DFT results

B1 germanium carbide was studied in DFT-r2SCAN, where its lattice constant a equals 4.348 Å, its density equals 6.838 g/cm³, its mean distance to the nearest neighbour equals 2.174 Å, its shortest distance from C to its first shell of neighbours equals 2.174 Å and its longest distance from C to its first shell of neighbours equals 2.174 Å.

the vanadium platinum telluride VPtTe$_4$ (P2/m, monoclinic) was studied in PBE+D3(BJ), where its lattice constant a equals 5.637 Å, its lattice constant b equals 3.838 Å, its lattice constant c equals 6.849 Å, its density equals 8.477 g/cm³, its mean distance to the nearest neighbour equals 2.694 Å and its β of the conventional cell equals 90.74 °.

lithium lanthanum double tungstate (I$\bar{4}$, tetragonal) (-3% biaxial strain in the (001) plane) was studied in DFT-PBEsol, where its lattice constant a equals 5.138 Å, its lattice constant c equals 11.53 Å, its density equals 7.001 g/cm³, its mean distance to the nearest neighbour equals 1.899 Å, its shortest distance from W to its first shell of neighbours equals 1.797 Å and its longest distance from W to its first shell of neighbours equals 1.797 Å.

the tantalum tungsten nitride Ta$_3$W$_3$N$_4$ (P4mm, tetragonal) (+0.75% uniaxial strain along [001]) was studied in DFT-r2SCAN, where its lattice constant a equals 3.025 Å, its lattice constant c equals 12.83 Å, its density equals 16.27 g/cm³, its mean distance to the nearest neighbour equals 2.188 Å, its shortest distance from W to its first shell of neighbours equals 2.174 Å and its longest distance from W to its first shell of neighbours equals 2.301 Å.

Sr2Mn2O5 (Pbam) (+0.75% biaxial strain in the (010) plane) was studied in DFT-r2SCAN (remark: not the ground state), where its lattice constant a equals 5.570 Å, its lattice constant b equals 10.79 Å, its lattice constant c equals 3.835 Å, its density equals 5.263 g/cm³, its mean distance to the nearest neighbour equals 2.064 Å and its shortest distance from O to its first shell of neighbours equals 1.889 Å. In experiments on Sr2Mn2O5 (Pbam), a = 5.523, b = 10.761, c = 3.811 Å (diffraction, on the paper's own axes).

intermetallic PtAu (P4/mmm, tetragonal) (+1% biaxial strain in the (110) plane) was studied in DFT-PBEsol, where its lattice constant a equals 2.804 Å, its lattice constant c equals 4.072 Å, its density equals 20.34 g/cm³, its mean distance to the nearest neighbour equals 2.804 Å, its shortest distance from Au to its first shell of neighbours equals 2.804 Å and its longest distance from Au to its first shell of neighbours equals 2.860 Å.

famatinite Cu$_3$SbS$_4$ was studied in DFT-r2SCAN, where its lattice constant a equals 5.370 Å, its lattice constant c equals 10.74 Å, its density equals 4.724 g/cm³, its mean distance to the nearest neighbour equals 2.307 Å, its shortest distance from S to its first shell of neighbours equals 2.287 Å and its longest distance from S to its first shell of neighbours equals 2.438 Å. Measurements on it find a = 5.38 Å (298 K) and a density of 4.687 g/cm³ (famatinite, 299 K, X-ray density).

PtPd4 (R-3m) (+1% uniaxial strain along [0001]) was studied in DFT-PBEsol, where its lattice constant a equals 2.734 Å, its lattice constant c equals 34.02 Å, its density equals 14.04 g/cm³, its mean distance to the nearest neighbour equals 2.734 Å, its shortest distance from Pd to its first shell of neighbours equals 2.734 Å and its longest distance from Pd to its first shell of neighbours equals 2.777 Å.